{"compound": "Cd₃ZnTeSSe₂", "space_group": "Cm", "method": "MACE-MPA-0+D3(BJ) (machine-learned potential)", "energy of formation [eV per atom]": -0.55}
{"compound": "rock-salt TaC", "space_group": "Fm-3m", "method": "DFT-LDA", "volume [Å³ per atom]": 10.7, "experiment": "volume 11.04 Å³/atom (diffraction)"}
{"compound": "GaAlNAs", "space_group": "P3m1", "system": "neutral missing As atom, 36-atom supercell, referenced to the pure elements", "method": "r²SCAN", "remark": "doubtful: it includes the strain energy of another functional's geometry", "defect formation energy [eV]": 0.75}
{"compound": "LaY₄N₅", "space_group": "R3̄m", "system": "substitutional Se impurity at the N site (site 2 of 3), site fraction 1/15", "method": "MACE-MPA-0 (machine-learned potential)", "substitution energy [eV]": 0.61}
{"compound": "TiNbMoSi₆", "space_group": "P2", "system": "neutral Mo-on-Ti antisite defect, 36-atom supercell, referenced to the pure elements", "method": "GGA-PBEsol", "defect formation energy [eV]": 0.45}
{"compound": "dhcp Al", "space_group": "P63/mmc", "system": "neutral Al interstitial, 36-atom cell", "method": "r²SCAN", "largest shift of a host atom [Å]": 1.130}
{"compound": "Ti3SnS8", "space_group": "P-3m1", "system": "sheet, 1 layer", "method": "PBE+D3(BJ)", "mean distance to the nearest neighbour [Å]": 2.447, "height between the outermost atoms [Å]": 2.905, "lattice constant a [Å]": 6.932}
{"compound": "Hf₄S₄TeSe₃", "space_group": "Cm", "method": "PBE+D3(BJ)", "density [g/cm³]": 6.973, "mean distance to the nearest neighbour [Å]": 2.586, "lattice constant a [Å]": 12.28, "lattice constant b [Å]": 7.358, "lattice constant c [Å]": 8.735, "β of the conventional cell [°]": 133.3}